Calculated properties

crystal & symmetry & case & experiment & functional & result \\
\hline
MnSe (manganese monoselenide) & P63/mmc & +1% biaxial strain in the (10-10) plane & - & PBEsol & largest spin moment on one atom 3.879 μB; energy relative to the unstrained cell 1.207 meV/atom; mean in-plane stress, positive in tension 1.186 GPa \\
double perovskite Ba2MnMoO6 & - & - & ordered moment 3.87 μB (for Mn, 1.5 K, neutron powder diffraction) & r2SCAN & largest spin moment on one atom 4.470 μB \\
FeOs2VO8 & Cmcm & - & - & PBE+U & largest spin moment on one atom 4.170 μB \\
GdZnGe & P63/mmc & - & - & PBE+U & largest spin moment on one atom 6.930 μB \\
spinel GeFe2O4 & - & spins alternating (001) planes & GeFe2O4 (Fd-3m): ordered moment 4.05 μB (for Fe, 1.8 K, neutron powder diffraction) & LDA+U & largest spin moment on one atom 3.573 μB \\
TlFeSn2O6 & P4mm & - & - & PBE+U & largest spin moment on one atom 3.740 μB \\
VSSe & - & two-dimensional crystal & - & PBEsol & largest spin moment on one atom 0.783 μB \\
NaVO2 & C2/m & - & ordered moment 0.98 μB (powder, for V) & HSE06 & largest spin moment on one atom 1.526 μB \\